First-principles data

Q: What does PBE+D4 give for CdZn2O3 [Imm2] (-0.75% biaxial strain in the (100) plane) (remark: doubtful: the gap is so narrow that the bands may be crossed or inverted)?
A: The calculated lowest direct band-gap energy E$_{dir}$ is 0.143 eV.

Experimentally, ZrO2 (monoclinic, P21/c) at ambient pressure has a density of 5.73 g/cm³.
Task: estimate the PBE result for ZrO2 [Pa-3] (at 8 GPa).
Answer: length of lattice vector a 5.168 Å, density 5.929 g cm⁻³, average nearest-neighbor distance ⟨d$_{NN}$⟩ 2.112 Å and average distance from the Zr site to its 6 nearest neighbors 2.112 Å

Q: What does revTPSS give for 6H-SiC [P63mc] (at 12 GPa, started as P63mc (form 2))?
A: The enthalpy relative to the P63mc phase (form 1) is 0.090 meV per atom.

Task: estimate the RPBE result for InAlPAs [R3m].
Answer: calculated lowest direct band-gap energy E$_{dir}$ 0.927 eV

Q: What does PBE give for antifluorite Na2S [Fm-3m] (+1% biaxial strain in the (001) plane) (remark: without LO-TO splitting)?
A: The highest phonon wavenumber at q = 0 (without LO–TO splitting) is 194 cm-1.

Q: What does r²SCAN give for Ga4TeSeS2 [Fmm2] (-0.5% uniaxial deformation along [001])?
A: The mean atomic volume is 24.5 Å³ per atom.

In the lab, InGaP2 (alloy, F-43m) shows an electron mass of 0.092 m_e (film, optically detected cyclotron resonance).
Q: What does PBEsol give for InGaP$_{2}$ [Pmn2$_{1}$]?
A: The electron effective mass is 0.08 mₑ.

Measurements on H3Cu2O3Cl (R-3m) find a = 6.827, c = 14.041 Å (diffraction) and a density of 3.74 g/cm³ (paratacamite).
Q: What does r²SCAN give for H$_{3}$Cu$_{2}$O$_{3}$Cl [R$\bar{3}$m]?
A: The length of lattice vector a is 6.899 Å, the length of lattice vector c is 13.75 Å, the density is 3.753 g cm⁻³ and the average nearest-neighbor distance ⟨d$_{NN}$⟩ is 1.330 Å.

Task: estimate the GW (G₀W₀@PBE) result for cubic cesium lead bromide [Pm$\bar{3}$m].
Answer: calculated lowest direct band-gap energy E$_{dir}$ 2.577 eV

Task: estimate the PBE result for Sn$_{2}$GeSi [P3m1] (at p = 3 GPa).
Answer: length of lattice vector a 4.248 Å, length of lattice vector c 6.995 Å, density 5.136 g cm⁻³, average nearest-neighbor distance ⟨d$_{NN}$⟩ 2.600 Å, shortest Ge nearest-neighbour distance 2.617 Å and d$_{max}$ from Ge to its first coordination shell 2.640 Å

Q: What does PBE+D3(BJ) give for BiCl3 [C2/m]?
A: The static ε$_{r}$ is 11.4.

Q: What does MACE-MPA-0 (machine-learned potential) give for CaLaMn$_{2}$O$_{6}$ [Fm$\bar{3}$m]?
A: The mean atomic volume is 11.7 Å³ per atom.

Task: estimate the BLYP result for a sheet of Zr2S2SeTe (+6% biaxial strain in its plane) (remark: doubtful).
Answer: ionization energy 5.34 eV

When ZrSiO4 (α, I41/amd) is measured, the density is 4.7 g/cm³.
Task: estimate the PBEsol result for zirconium silicate [I$\bar{4}$m2].
Answer: density 4.447 g cm⁻³, average nearest-neighbor distance ⟨d$_{NN}$⟩ 1.832 Å, length of lattice vector a 3.718 Å, length of lattice vector c 9.904 Å and average distance from the Zr site to its 6 nearest neighbors 2.061 Å

Task: estimate the LDA result for ZrWSiN [R3m] (at p = 10 GPa).
Answer: length of lattice vector a 3.117 Å, length of lattice vector c 18.75 Å, density 10.01 g cm⁻³, average nearest-neighbor distance ⟨d$_{NN}$⟩ 2.229 Å, shortest Si nearest-neighbour distance 2.572 Å and d$_{max}$ from Si to its first coordination shell 2.786 Å

Task: estimate the PET-OMAD-S+D3(BJ) (machine-learned potential) result for Mo$_{3}$SnS$_{5}$Se$_{3}$ [P3m1].
Answer: wavenumber of the lowest-lying optical phonon at the Brillouin zone centre (negative if imaginary) 22.15 cm-1